DFT results

| Formula | Symmetry | Case | Theory | Remark | Result | experiment |
|---|---|---|---|---|---|---|
| NbCo2Ag | Fm-3m | - | PET-OMat-S (machine-learned potential) | - | lowest ω_opt(Γ) (< 0 if imaginary) 177.6 cm⁻¹ | - |
| trigonal F6 Mg1 Sn1 | P312 | - | PET-MAD-S 1.6 (machine-learned potential) | - | bulk elastic modulus 54 GPa | - |
| orthorhombic Au1 Ca2 Pt1 | Amm2 | +2.4% [100] uniaxial strain | DFT-PBEsol | without LO-TO splitting | highest-frequency Γ mode without LO–TO splitting 210 cm⁻¹ | - |
| monoclinic C4 Nb2 Ta1 Ti1 | P2/m | - | DFT-r2SCAN | - | density 8.754 g cm⁻³; average nearest-neighbor distance ⟨d_NN⟩ 2.212 Å; cell length a 5.439 Å; b-axis length 3.142 Å; c lattice constant 5.449 Å; conventional unit-cell parameter β 109.5 degrees | - |
| WIr5 | Amm2 | -2.4% biaxial strain in the (100) plane | OFR2 | - | average DOS within approximately ±0.2 eV of the Fermi level 0.813 states/eV per atom | - |
| tetragonal Co6 Se1 Sn1 Te1 | I4mm | without spin polarization | DFT-PBEsol | - | computed energy gap 0.0 eV | - |
| tetragonal Co2 Hf1 Sn1 | P4₂/mmc | - | PBEsol+DMFT | - | largest lasting magnetic moment of any d shell in the paramagnetic regime 0.364 μ_B; largest instantaneous d-shell magnetic moment 1.421 μ_B; quasiparticle mass enhancement 1.558 | - |
| orthorhombic Bi1 Li9 Sb2 | Immm | (001)-plane biaxial strain: +0.75% | DFT-r2SCAN | - | mean atomic volume 18 Å3/atom | - |
| trigonal Ga5 In1 P2 Sb4 | P3m1 | at 2 gigapascals | DFT (LDA) | - | computed energy gap 0.0 eV | - |
| SrAgO2 | Cmmm | - | DFT-HSE06 | - | average DOS within approximately ±0.2 eV of the Fermi level 0.069 states/eV per atom | - |
| V3Co2 | P4/mmm | - | DFT-PBEsol | - | heat of formation -0.1 eV/atom | - |
| monoclinic Pb2 Sc6 Sn1 Zn6 | C2/m | - | mBEEF | doubtful: it includes the strain energy of another functional's geometry | heat of formation -0.5 eV/atom | - |
| monoclinic Ag6 Cu1 | C2/m | +1.8% shear deformation between [100] and [010] | PET-MAD-S 1.6 (machine-learned potential) | - | strain energy per atom 0.775 meV/atom; τ_shear 0.830 GPa | - |
| tetragonal Mn5 Ni1 | P4/mmm | - | DFT-PBEsol | doubtful | cell length a 2.446 Å; c lattice constant 10.47 Å; density 8.834 g cm⁻³; average nearest-neighbor distance ⟨d_NN⟩ 2.442 Å | - |
| rhombohedral Ga4 In1 P4 Sb1 | R3m | - | M06-HF | - | computed E_g (direct) 5.298 eV | - |
| monoclinic In1 Mg8 Pd2 Pt4 Zn1 | P2/m | - | DFT-HSE06 | - | computed energy gap 0.0 eV | - |
| triclinic S2 Se1 Te3 Zn6 | P1 | at 2 gigapascals | BEEF-vdW | - | electron effective mass m* 0.12 m_0 | - |
| trigonal Al2 Mn3 Pd1 Zr2 | P3m1 | (101̄0)-plane biaxial strain: +1.6% | DFT-HSE06 | - | average DOS within approximately ±0.2 eV of the Fermi level 0.261 states/eV per atom; degree of spin polarisation around E_F -6.73 %; max. atomic spin moment m_s 4.119 μ_B | - |
| triclinic C₄H₄GaI₃N₂ | P1̄ | at 6 gigapascals | r2SCAN+D3(BJ) | - | mean atomic volume 15 Å3/atom | C4H4GaI3N2 (P-1) at ambient pressure: volume 19.56 Å³/atom (123 K, diffraction) |
| monoclinic Al1 B1 Ga1 Sb3 | Cm | P1 ordering, 57% unlike pairs | DFT (LDA) | doubtful: it includes the strain energy of another functional's geometry | total energy with respect to the Cm-ordered phase 25.57 meV/atom | - |
| 24R-SiC | R3m | - | DFT-PBEsol | - | directionally averaged hole effective mass (harmonic mean) 0.618 m_0 | SiC (4H, P63mc): hole mass 1 m_e (density-of-states) |
| rhombohedral Al1 Ni2 Pt1 Sc4 | R3̄m | -1.5% biaxial strain in (0001), no Poisson relaxation | DFT-r2SCAN | - | average DOS within approximately ±0.2 eV of the Fermi level 0.607 states/eV per atom; strain energy per atom 6.637 meV/atom; mean in-plane normal stress in the tension-positive convention -4.254 GPa | - |
| MgPb2Zn3Te6 | Pmm2 | on the lattice of MgCd2Zn3Te6 | DFT-HSE06 | - | computed energy gap 1.3 eV | - |
| tetragonal As1 Mn1 Ni2 | P4/mmm | (001)-plane biaxial strain: -2.4% | DFT-PBEsol | - | net magnetic moment μ 0.0 μB/atom | - |
| orthorhombic C1 O2 | Pbcn | at 3 gigapascals | DFT (LDA) | doubtful: the pseudopotential, basis or grid may have caused an error | electron effective mass m* 2.23 m_0 | - |
| Heusler MnNi2Sb | Fm-3m | +2% uniaxial strain along [001] | DFT-PBEsol | - | net magnetic moment μ 1.0 μB/atom | unstrained MnNi2Sb (Fm-3m): saturation moment per atom 0.8175 μB (low-temperature magnetization) |
| Y6As2SbBi3 | C2/m | at 1 GPa | DFT-r2SCAN | - | computed energy gap 0.0 eV | - |
| trigonal Cs6 O1 Se2 | P3̄m1 | - | MACE-MPA-0 (machine-learned potential) | - | mean atomic volume 39 Å3/atom | - |
| tetragonal Al2 Mo3 | P4/mbm | - | PET-OMat-S (machine-learned potential) | - | mean atomic volume 15 Å3/atom | - |
| hexagonal Lu1 Te2 Tl1 | P6₃/mmc | - | DFT-PBEsol | - | directionally averaged hole effective mass (harmonic mean) 0.214 m_0 | - |
| MgSb4O8 | P-1 | - | r2SCAN+D3(BJ) | - | computed energy gap 1.9 eV | - |
| rhombohedral Cu1 N4 Sr8 | R3̄m | - | optPBE-vdW | - | average DOS within approximately ±0.4 eV of the Fermi level 0.279 states/eV per atom | - |